DFT results

Crystal; Symmetry; Case; Functional; Remark; Result; experiment
Y₂RhSi₂(010); C2/m; 4.2 Å film; DFT-r2SCAN; -; density of states N(E) averaged over approximately E_F ± 0.2 eV 0.742 states/eV per atom; -
Co₂Pd₃Ni₄(001); C2/m; 11.0 Å film; DFT (LDA); -; "density of states N(E) averaged over approximately E_F ± 0.2 eV 1.409 states/eV per atom; spin polarisation near the Fermi level -75.75 %; largest local magnetic moment (spin contribution) 2.023 μB"; -
BaMgGa₃; -; (100) film, about 14 Å thick; DFT-r2SCAN; -; density of states N(E) averaged over approximately E_F ± 0.2 eV 0.410 states/eV per atom; -
Ca₃Mg₂In₃; Immm; -; DFT-r2SCAN; -; density of states N(E) averaged over approximately E_F ± 0.2 eV 0.375 states/eV per atom; -
Zr2Se3Te; Cm; sheet, 1 layer; rVV10; -; density of states N(E) averaged over approximately E_F ± 0.2 eV 0.157 states/eV per atom; -
MoPtPdNi(110); P4mm; 3.8 Å film; DFT-PBEsol; -; density of states N(E) averaged over approximately E_F ± 0.2 eV 1.382 states/eV per atom; -
Sc₆Sn₂Si(101̄0); P6̄2m; 6.6 Å film; DFT (LDA); -; density of states N(E) averaged over approximately E_F ± 0.2 eV 1.761 states/eV per atom; -
FeCo2B; Pnma; (010) surface, 6.5 Å film; DFT-r2SCAN; -; "density of states N(E) averaged over approximately E_F ± 0.2 eV 0.403 states/eV per atom; spin polarisation near the Fermi level -33.32 %; largest local magnetic moment (spin contribution) 2.831 μB"; -
Nb₂Ru(001); I4/mmm; 4.8 Å film; optB88-vdW; -; density of states N(E) averaged over approximately E_F ± 0.2 eV 1.453 states/eV per atom; -
Pt₄CuGa; C2/m; -; HISS; -; density of states N(E) averaged over approximately E_F ± 0.2 eV 0.310 states/eV per atom; -
bcc vanadium metal(111); -; 3.4 Å film; DFT (LDA); -; density of states N(E) averaged over approximately E_F ± 0.2 eV 1.395 states/eV per atom; -
kotulskite (palladium monotelluride); -; (101̄0) slab, 10.8 Å film; DFT-PBEsol; -; density of states N(E) averaged over approximately E_F ± 0.2 eV 0.472 states/eV per atom; -
BaCu₂Al(112̄0); R3̄m; 12.8 Å film; r2SCAN+SOC; doubtful; density of states N(E) averaged over approximately E_F ± 0.2 eV 0.690 states/eV per atom; -
Au8Al; C2/m; (100) surface, 13.2 Å film; DFT-HSE06; -; density of states N(E) averaged over approximately E_F ± 0.2 eV 0.257 states/eV per atom; -
AgIn₃(112̄0); P6̄m2; 9.7 Å film; PBEsol+D3(BJ); doubtful; density of states N(E) averaged over approximately E_F ± 0.2 eV 0.302 states/eV per atom; -
HfTi2Al2; P4/mbm; (100) surface, 14.7 Å film; r2SCAN+SOC; -; density of states N(E) averaged over approximately E_F ± 0.2 eV 1.027 states/eV per atom; -
Co₅CuGa₄; P4/mmm; -; r2SCAN+rVV10; -; "density of states N(E) averaged over approximately E_F ± 0.2 eV 0.742 states/eV per atom; spin polarisation near the Fermi level -26.45 %; largest local magnetic moment (spin contribution) 1.115 μB"; -
ScSe; P-6m2; (11-20) surface, 5.4 Å film; DFT-PBEsol; -; density of states N(E) averaged over approximately E_F ± 0.2 eV 0.831 states/eV per atom; -
La₄Pd₂Ag₅(001); P2/m; 8.9 Å film; r2SCAN+SOC; -; density of states N(E) averaged over approximately E_F ± 0.2 eV 0.745 states/eV per atom; -
D019 trinickel aluminide; -; -; DFT-r2SCAN; -; "density of states N(E) averaged over approximately E_F ± 0.2 eV 0.810 states/eV per atom; spin polarisation near the Fermi level -65.79 %; largest local magnetic moment (spin contribution) 0.288 μB"; Ni3Al (cubic Cu3Au type (L1_2), Pm-3m): ordered moment 0.075 μB (for Ni, magnetisation)
YZn₂Ge₂(001); Cmcm; 7.9 Å film; r2SCAN+SOC; -; density of states N(E) averaged over approximately E_F ± 0.2 eV 0.382 states/eV per atom; -
Pd₅AuIn₆(001); P2/m; 20.9 Å film; HSEsol; -; density of states N(E) averaged over approximately E_F ± 0.2 eV 0.281 states/eV per atom; -
Zr₅RhZn₄(110); P4/mmm; 9.4 Å film; DFT (LDA); -; density of states N(E) averaged over approximately E_F ± 0.2 eV 1.005 states/eV per atom; -
TiNbNi(010); Ima2; 12.1 Å film; DFT-r2SCAN; -; density of states N(E) averaged over approximately E_F ± 0.2 eV 1.080 states/eV per atom; -
NiAg₂Cu₄(100); I4mm; 6.9 Å film; DFT-HSE06; -; density of states N(E) averaged over approximately E_F ± 0.2 eV 0.249 states/eV per atom; -
MgZr₂(101̄1); C2/m; 8.2 Å film; MGGAC; -; density of states N(E) averaged over approximately E_F ± 0.2 eV 1.142 states/eV per atom; -
B₄NP₂As; Cm; -; DFT (LDA); -; density of states N(E) averaged over approximately E_F ± 0.2 eV 0.058 states/eV per atom; -
Cr₂As(100); P4/nmm; 7.0 Å film; DFT (LDA); -; "density of states N(E) averaged over approximately E_F ± 0.2 eV 1.100 states/eV per atom; spin polarisation near the Fermi level 6.90 %; largest local magnetic moment (spin contribution) 2.935 μB"; -
Zr₅Rh₄Cu; P4/mmm; -; DFT-PBEsol; -; density of states N(E) averaged over approximately E_F ± 0.2 eV 0.885 states/eV per atom; -
ZrMoS₂Te₂; Cm; sheet, 1 layer; r2SCAN+D3(BJ); -; density of states N(E) averaged over approximately E_F ± 0.2 eV 0.740 states/eV per atom; -
Mn5FeCo6; Cmmm; (010) surface, 11.9 Å film; DFT-r2SCAN; -; "density of states N(E) averaged over approximately E_F ± 0.2 eV 0.709 states/eV per atom; spin polarisation near the Fermi level 38.55 %; largest local magnetic moment (spin contribution) 3.661 μB"; -
Sc6Zn5Sn; -; (010) film, about 7 Å thick ({110} on the underlying cubic axes); DFT-HSE06; -; density of states N(E) averaged over approximately E_F ± 0.2 eV 0.663 states/eV per atom; -